Computed values

PET-OMat-S (machine-learned potential) gives WTiO<sub>5</sub> (I4mm) (at 10 gigapascals) an atomic volume of 16.5 Å³ per atom.
GGA-PBE predicts that SnTiBa<sub>2</sub>O<sub>6</sub> (Fm-3m) ((110) in-plane biaxial strain of +0.75%) has a strain energy per atom of 1.296 meV atom⁻¹ and an average in-plane normal stress (+ tensile, − compressive) of 2.244 GPa.
GGA-PBE predicts that hafnium orthosilicate (F-43m) ((001) in-plane biaxial strain of -2.25%) (remark: without LO-TO splitting) has a highest optical phonon frequency at Γ of 1071 1/cm. In experiments on unstrained HfSiO4 (I41/amd), the highest zone-centre phonon is 1022 cm⁻¹ (powder, Raman spectroscopy).
GGA-PBEsol gives a free-standing 2D crystal of HfTeSe a calculated VBM–CBM gap of 0.00 eV.
MACE-MPA-0 (machine-learned potential) gives Ni<sub>5</sub>Pt<sub>4</sub>Fe<sub>2</sub>Co (Pmm2) a G<sub>H</sub> of 93.72 GPa and a Hill Young's modulus E<sub>H</sub> of 245.6 GPa.
GGA-PBEsol gives PZT 50/50 (I4/m) ((110) in-plane biaxial strain of +2%) a calculated lowest direct band-gap energy E<sub>dir</sub> of 2.085 eV.
LDA (VWN) predicts that ReMoSe<sub>4</sub> (P-6m2) (at 3 gigapascals) has a density of states within about 0.2 eV of the Fermi energy of 0.493 states/eV per atom.
rev-vdW-DF2 predicts that SnPb<sub>2</sub>I<sub>6</sub> (P3m1) has a directionally averaged hole effective mass (harmonic mean) of 1.027 m_e.
HSE06@PBE gives In2GaAlO6 (R3) (+3% uniaxial strain along [11-20]) a calculated lowest direct band-gap energy E<sub>dir</sub> of 3.615 eV.
PBE+D3(BJ) gives AlBN<sub>2</sub> (P-6m2) (at 1.5 gigapascals) a calculated VBM–CBM gap of 2.14 eV.
GFN1-xTB (tight binding) predicts that AlGa<sub>2</sub>BAs<sub>4</sub> (Pm) (at 6 gigapascals) has an atomic volume of 19.0 Å³ per atom.
vdW-DF2 gives GeTiO<sub>3</sub> (R-3) an atomic volume of 15.1 Å³ per atom.
SCAN gives GaAlP2 (P2/m) an atomic volume of 20.8 Å³ per atom.
rev-vdW-DF2 predicts that SnCdGe<sub>2</sub>O<sub>4</sub> (Cm) has an atomic volume of 14.7 Å³ per atom.
MACE-MPA-0 (machine-learned potential) gives hcp copper (+2% [11-20] uniaxial strain) an atomic volume of 12.1 Å³ per atom. Measurements on unstrained Cu (Fm-3m) find a volume of 11.49 Å³/atom (180 K, diffraction).
GGA-PBE gives cubic perovskite barium iridate an atomic volume of 13.6 Å³ per atom. Experimentally, it has a volume of 13.79 Å³/atom (diffraction).
GGA-PBEsol gives In2Ga3P5 (C2) a P-site bond length averaged over the 4 nearest neighbours of 2.432 angstrom.
rev-vdW-DF2 gives vanadyl molybdate (P4/n) ((001) in-plane biaxial strain of -2.4%) an atomic volume of 13.0 Å³ per atom. Experimentally, unstrained VMoO5 (P4/n) has a volume of 13.30 Å³/atom (diffraction).
GGA-PBEsol gives Cd<sub>2</sub>Au<sub>3</sub> (C2/m) (+1% [010] uniaxial strain, lateral dimensions fixed) an average distance from each atom to its closest neighbor of 2.882 angstrom, a shortest bond length from Cd to its first coordination sphere of 2.878 angstrom and a maximum distance from Cd to its first-shell neighbors of 3.039 angstrom.
PBE+D3(BJ) predicts that magnesium metagermanate (P4mm) has a calculated lowest direct band-gap energy E<sub>dir</sub> of 2.427 eV. In experiments on MgGeO3 (Pbca), the optical gap is 5.68 eV (polycrystal, 295 K, diffuse reflectance).
PBE+D3(BJ) gives TiPd4AlI2 (Imm2) (+2.4% biaxial strain in the (001) plane) a calculated VBM–CBM gap of 0.00 eV.
GGA-PBE gives Co<sub>10</sub>Mo<sub>2</sub>Y (Immm) an E<sub>f</sub> of -0.03 eV/atom.
GGA-PBEsol gives Cu<sub>4</sub>AgCo (Cm) a calculated VBM–CBM gap of 0.00 eV.
MACE-MPA-0 (machine-learned potential) gives rock salt tin monophosphide (Fm-3m) (-1.5% [001] uniaxial strain) a lowest zone-center optical phonon frequency (negative if imaginary) of 108.3 1/cm.
GGA-PBEsol gives Sr2RuNbO6 (I4/m) a net spin moment of 0.10 Bohr magnetons per atom.
PBE+D3(BJ) gives ReMoS<sub>2</sub>Se<sub>2</sub> (P3m1) a unit-cell parameter a of 3.180 angstrom, a cell parameter along the c axis of 12.37 angstrom, a crystal density of 7.728 g cm⁻³, an average distance from each atom to its closest neighbor of 2.437 angstrom, a shortest bond length from Mo to its first coordination sphere of 2.399 angstrom and a maximum distance from Mo to its first-shell neighbors of 2.520 angstrom.
GGA-PBEsol gives aluminum antimonide (F-43m) an atomic volume of 29.2 Å³ per atom. In the lab, it shows a volume of 28.86 Å³/atom (diffraction).
WC predicts that zirconium germanate (Cmmm) has a m<sub>e</sub>* of 0.36 m_e.
PET-OMat-S (machine-learned potential) gives ScGaN2 (P3m1) an atomic volume of 13.2 Å³ per atom.
GGA-PBEsol gives In3GaP4 (I-43m) an E<sub>f</sub> of 0.15 eV/atom.
HSE gives Tl<sub>3</sub>SbS<sub>3</sub> (R3m) a calculated VBM–CBM gap of 1.65 eV. When it is measured, the band gap is 1.78 eV (optical spectroscopy).
MACE-MPA-0 (machine-learned potential) gives a free-standing 2D crystal of boron nitride (remark: without LO-TO splitting) a highest optical phonon frequency at Γ of 747 1/cm.